First-principles data

GGA-PBEsol run on SnSb2S2Te2 (R-3m), (10-11) surface, 10.6 Å film finished: electron work function = 4.4 eV
r²SCAN run on 3R-tantalum disulfide (R3m), 2D sheet, 2-layer slab finished: electron work function = 6.1 eV; vs expt.: TaS2 (P63/mmc): work function 5.6 eV
r²SCAN run on CoCuAl (110) (F-43m), film thickness 7.7 Å finished: electron work function = 4.3 eV
GGA-PBE run on NiAl4 (10-11) (R-3m), film thickness 7.3 Å finished: electron work function = 4.3 eV
GGA-PBEsol run on HfTaC2 (110) (P4/mmm), film thickness 4.5 Å finished: electron work function = 3.2 eV
GGA-PBEsol run on hcp cobalt (10-10), film thickness 6.5 Å finished: electron work function = 3.7 eV; vs expt.: Co (P63/mmc): work function 5 eV (approximate mid-value of reported values)
GGA-PBE run on TiCrP (10-10) (P-62m), film thickness 16.6 Å (remark: doubtful) finished: electron work function = 4.0 eV
GGA-PBEsol run on Ti2VC3 (Immm), (001) surface, 4.5 Å film finished: electron work function = 3.8 eV